1. lithium tungsten oxide LiWO3 (space group Pm-3m): PET-OMat-S (machine-learned potential) mean atomic volume 12 Å^3/atom
2. AuPO2 (space group R-3m), on the lattice of AuAsO2: DFT-PBEsol (remark: doubtful) N(E) within ~0.2 eV of EF 0.098 states/eV per atom
3. LiH (space group Fm-3m), -1% biaxial strain in the (001) plane: DFT-PBEsol mean atomic volume 8 Å^3/atom; vs observed: unstrained LiH (Fm-3m): volume = 8.16 Å³/atom (diffraction)
4. Cs4WTeO6 (space group P3): DFT (LDA) (remark: doubtful) reciprocal of the direction-averaged inverse hole effective mass 1.264 m_e
5. indium gallium aluminum nitride InGa3Al2N6 (space group Cm), +3% biaxial strain in the (010) plane, other dimensions held: DFT-PBEsol (remark: doubtful) reciprocal of the direction-averaged inverse hole effective mass 0.528 m_e
6. Au4N3Br2Cl (space group C2), -3% uniaxial strain along [100]: DFT-r2SCAN E_strain 2.901 meV/atom, tension-positive uniaxial stress -1.499 GPa
7. potassium silver bromide KAgBr2 (space group P-3m1), -1.5% biaxial strain in the (0001) plane: DFT (LDA) E_strain 1.922 meV/atom, average in-plane normal stress (+ tensile, − compressive) -0.770 GPa
8. lead cadmium tin selenide Pb3CdSn2Se6 (space group Cmmm), on the lattice of Pb3CdSn2S6: DFT (LDA) (remark: doubtful) N(E) within ~0.4 eV of EF 0.097 states/eV per atom